Calculated properties

According to HSE, zinc-blende mercury selenide (+2% biaxial strain in the (110) plane) has a volume of 30.2 Å³ per atom. As measured, unstrained HgSe (F-43m) has a volume of 27.98 Å³/atom (diffraction).